DFT results

Crystal	Symmetry	Case	Functional	Remark	Result	expt.
lonsdaleite (carbon)	P63/mmc	-	GGA-PBE	-	calculated smallest direct gap 4.993 eV	C (Fd-3m): smallest direct gap = 7.3 eV (ultraviolet reflectance with Kramers-Kronig analysis)
Cu2NiTi3S8	R-3m	under biaxial strain of -0.8% in the (0001) plane	DFT-LDA	-	density of states within about 0.4 eV of the Fermi level 0.481 states/eV per atom; largest spin moment on one atom 0.000 μB	-
WS3	P6/mmm	-	rev-vdW-DF2	doubtful: it includes the strain energy of another functional's geometry	energy of formation -0.10 eV/atom	-
Ge2SbAlS5	-	2D sheet, ε_biax = -0.8% in plane	PW91	-	calculated band gap 0.51 eV	-
Al2AsSb	R3m	-	PET-OMAD-S (machine-learned potential)	-	elastic constant C44 28.31 GPa	-
Mn6CdGaC2	P4/mmm	-	r²SCAN	-	density of states within about 0.2 eV of the Fermi level 0.556 states/eV per atom; spin polarisation near the Fermi level -27.54 %; largest spin moment on one atom 3.370 μB	-
Pb2BiTaO6	P4/mmm	-	MACE-MPA-0 (machine-learned potential)	without LO-TO splitting	top optical phonon 759 cm-1	-
palladium	Fm-3m	-	EAM (force field)	-	shear modulus (Hill average) 49.35 GPa; Young's modulus (Hill average) 136.5 GPa; elastic constant C11 232.7 GPa; elastic constant C12 175.7 GPa; elastic constant C44 71.25 GPa	shear modulus = 43 GPa (polycrystal, 298 K, coarse-grained, ultrasonic), Young's modulus = 117 GPa (fcc), C11 = 227.1 GPa (fcc, 298 K), C12 = 176 GPa (cubic, single crystal, 298 K, adiabatic), C44 = 71.7 GPa (single crystal, 300 K, adiabatic)
ScSbGe2Te2	P4mm	-	GGA-PBEsol	-	energy of formation -0.36 eV/atom	-
Sr3SnTi2O9	Cmmm	+0.8% biaxial strain in the (001) plane	MACE-MPA-0 (machine-learned potential)	-	volume 12.9 Å³/atom	-
CsPbI3	P4/mbm	-	GGA-PBE	-	density 4.717 g/cm³; mean distance to the nearest neighbour 3.385 Å; lattice constant a 8.831 Å; lattice constant c 6.508 Å; mean distance from the Pb site to its 6 nearest neighbours 3.237 Å	a = 8.827, c = 6.299 Å (β, tetragonal perovskite, high-temperature phase)
Mg2AsI	R3m	-	DFT-LDA	-	elastic constant C33 32.28 GPa; elastic constant C44 4.71 GPa; Poisson's ratio (Hill average) 0.344; longitudinal speed of sound in a polycrystal 3.406 km/s; transverse speed of sound in a polycrystal 1.661 km/s; elastic Debye temperature 177.2 K	-
nickel tungsten oxide	P2/c	biaxially strained by +1.5% in the (001) plane, cell otherwise fixed	r²SCAN	-	mean distance to the nearest neighbour 1.888 Å; shortest distance from Ni to its first shell of neighbours 2.050 Å; longest distance from Ni to its first shell of neighbours 2.104 Å	-
tetragonal lead(II) titanate	P4mm	under uniaxial strain of +3.6% in the [001] direction	GW (G0W0 from PBE)	-	calculated smallest direct gap 4.437 eV	-
Sb2SeTe2	-	sheet, +2% uniaxial strain along a shortest lattice vector	GGA-PBE	-	hole mass (harmonic mean over directions) 0.527 m_e; energy relative to the unstrained cell 2.267 meV/atom; uniaxial stress, positive in tension 1.181 N/m	-
α-sodium tetrahydridoborate	F-43m	-	DFT-LDA	-	calculated smallest direct gap 6.474 eV	-